DFT results

| Crystal | Symmetry | Case | Functional | Remark | Result | experimental value |
|---|---|---|---|---|---|---|
| YScN2 | P4/mmm | - | PET-MAD-S 1.6 (machine-learned potential) | - | elastic Debye temperature θD 715.0 K | - |
| FeNiB2 | Pmn21 | (010) surface, 10.2 Å film | LDA | doubtful | workfunction 4.52 eV | - |
| NbOCl3 | P-421m, tetragonal | substitutional N impurity at the O site, 25% N-doped | r2SCAN+D3(BJ) | - | lattice parameter along the a axis 10.89 Å; lattice parameter c 3.864 Å; mean dopant–nearest-neighbour distance 1.973 Å; atomic volume change ΔΩ/Ω0 0.084 % | - |
| TaWMo2Si8 | Cmm2, orthorhombic | (010) surface plane, 11.8 Å thick | PBE | - | calculated bandgap energy 0.00 eV | - |
| 3R-MoSSe | - | nanosheet, 1 layer thick | PBE+D3(BJ) | - | cleaving energy 0.57 J/m² | - |
| wurtzite CdSe | P63mc, hexagonal | (10-10) surface plane, 11.2 Å thick | PBE | doubtful: it includes the strain energy of another functional's geometry | E_surf 0.23 J/m² | - |
| β-GaAlO3 | C2/m, monoclinic | (001) surface plane, 22.4 Å thick | PBE+D4 | - | ionisation energy 7.15 eV | - |
| Sc3B5N8 | Cm, monoclinic | - | PET-OMat-S (machine-learned potential) | - | max. Γ phonon freq. (computed cell) 1274 cm^-1 | - |
| 1T-CrTe2 | P-3m1, trigonal | nanosheet, 1 layer thick | LDA | - | net magnetization 0.79 μB/atom | - |
| GaBAs2 | R3m, rhombohedral | neutral As-on-B antisite, 28-atom supercell, elemental reference states | LDA | doubtful: it includes the strain energy of another functional's geometry | defect formation energy 0.15 eV | - |
| TiGeSi | F222 | - | r2SCAN | - | electronic density of states near the Fermi level (within about 0.2 eV) 0.337 states/eV per atom | - |
| NbPSe | Immm, orthorhombic | (100) surface plane, 6.9 Å thick | PBEsol | - | electronic density of states near the Fermi level (within about 0.2 eV) 0.606 states/eV per atom | - |
| galena (PbS) | Fm-3m | (110) surface, 8.5 Å film | PBE | - | EA 3.27 eV | PbS (Fm-3m): electron affinity 4.6 eV (300 K) |
| CsHClF | Ima2, orthorhombic | (010) surface plane, 6.9 Å thick | LDA | - | EA 2.03 eV | - |
| Bi3SbTe6 | Cm, monoclinic | neutral Te vacancy defect (site 2 of 6), 30-atom supercell, elemental reference states | PBE+D3(BJ) | - | defect formation energy 1.95 eV | - |
| AlIn2GaTe4 | I222, orthorhombic | - | PBEsol | doubtful: the cell and its end members may not have kept one structure | mixing enthalpy with respect to I-42m In3GaTe4 and I-42m Al3GaTe4 56.17 meV atom⁻¹ | - |
| YCI | C2/m | sheet, 2 layers | PBE+D3(BJ) | - | cleaving energy 0.28 J/m² | - |
| ceria (CeO2) | Fm-3m | Cl substituting for O, 1 in 16 | PBE | - | lattice parameter along the a axis 5.564 Å; mean dopant-site bond length (CN = 4) 2.579 Å; atomic volume change ΔΩ/Ω0 5.597 % | - |
| tetragonal AgGaS2 | - | (110) surface plane, 10.0 Å thick | LDA | - | calculated minimum direct band gap 1.617 eV | bulk AgGaS2 (I-42d): band gap 2.7 eV (77 K, photoluminescence excitation) |
| ordered W0.5Mo0.5Al5 | P312, trigonal | substitutional Zn impurity at the Al site (site 2 of 5), 1/30 substitution | r2SCAN | - | electronic density of states near the Fermi level (within about 0.4 eV) 0.188 states/eV per atom | - |
| Cs2LiGaH5F | Cm, monoclinic | - | PBEsol | - | arithmetic mean of the Voigt and Reuss shear moduli 10.71 GPa; Hill-averaged Young's modulus 25.96 GPa; max. Γ phonon freq. (computed cell) 1585 cm^-1; Poisson's ratio (Hill) 0.212; polycrystalline P-wave velocity 2.784 km s⁻¹; polycrystalline shear wave velocity 1.683 km s⁻¹ | - |
| CdI2-type HfSe2 | - | nanosheet, N = 4 layers | PBE+D3(BJ) | - | ionisation energy 5.43 eV | - |
| HfSSe | - | nanosheet | PBE | - | ionisation energy 5.68 eV | - |
| tetragonal ZrAl3 | - | (100) surface plane, 10.0 Å thick | r2SCAN | - | workfunction 4.34 eV | ZrAl3 (phase not stated): work function 3.31 eV (1400 K, approximate) |